Computed values

formula  symmetry  system  method  remark  result  experiment
perovskite BaZrS$_3$  -  lattice parameters and atomic positions from r2SCAN+rVV10  an optimally tuned hybrid with spin-orbit coupling  -  calculated band gap 1.97 eV  band gap 1.73 eV (perovskite, direct, UV-Vis and photoluminescence)
defect chalcopyrite CdIn$_2$Te$_4$  I$\bar{4}$  -  PBE+D3  -  energy of formation -0.31 eV per atom  -
francisite (BiCu$_3$O$_2$(SeO$_3$)$_2$Cl)  -  -  r²SCAN+D4  -  energy of formation -0.96 eV per atom  -
wurtzite BeO  P6$_3$mc  -  r²SCAN, at 300 K with vibrations  -  volume 7.0 Å³ per atom  volume 6.90 Å³/atom (diffraction)
rock-salt LiCl  -  -  r²SCAN+rVV10  -  elastic constant C33 66.8 GPa; elastic constant C44 28.2 GPa; elastic constant C66 28.2 GPa  C44 24.6 GPa (single crystal, 300 K)
hexagonal HfB$_2$  -  -  rev-vdW-DF2  -  lattice constant a 3.136 Å; lattice constant c 3.483 Å  a = 3.141, c = 3.47 Å (ZrB2 type, hexagonal, X-ray diffraction)
monoclinic barium neodymium titanium oxide (BaNd$_2$Ti$_3$O$_{10}$)  P2$_1$/m  -  r²SCAN+rVV10  it relaxed far from the starting structure  lattice constant a 7.676 Å; lattice constant b 7.603 Å; lattice constant c 14.385 Å; cell angle β 97.56 degrees  -
tetragonal strontium iron arsenide (SrFe$_2$As$_2$)  I4/mmm  -  B3LYP  -  energy of formation -0.68 eV per atom  -
FeB-type ZrSi  -  -  PBEsol  -  energy of formation -1.03 eV per atom  formation enthalpy -37 kcal/mol (FeB type, 298 K)
cubic aluminum antimonide (AlSb)  F$\bar{4}$3m  -  PBE0  -  Debye temperature 302 K  Debye temperature 295 K (sphalerite, 300 K)
tetragonal CsO$_2$  -  -  optB86b-vdW  -  lattice constant a 4.339 Å; lattice constant c 7.243 Å  a = 4.477, c = 7.35 Å (diffraction)
HfAg  P4/nmm  -  r²SCANh  -  lattice constant a 3.426 Å; lattice constant c 6.596 Å  -
orthorhombic sodium zinc tin sulfide (Na$_2$ZnSn$_2$S$_6$)  Fdd2  -  r²SCAN+rVV10  -  lattice constant a 13.008 Å; lattice constant b 23.448 Å; lattice constant c 7.241 Å  a = 12.951, b = 23.58, c = 7.285 Å (293 K, diffraction, on the paper's own axes)
LuMnO3  P63cm  -  BLYP  in its own antiferromagnetic order  net moment 0.00 μB per atom  -
columbite-type MgNb$_2$O$_6$  -  -  RPBE  -  electronic permittivity 4.78  -
monoclinic CePO$_4$  -  -  PBE  -  volume 12.9 Å³ per atom  volume 12.48 Å³/atom (diffraction)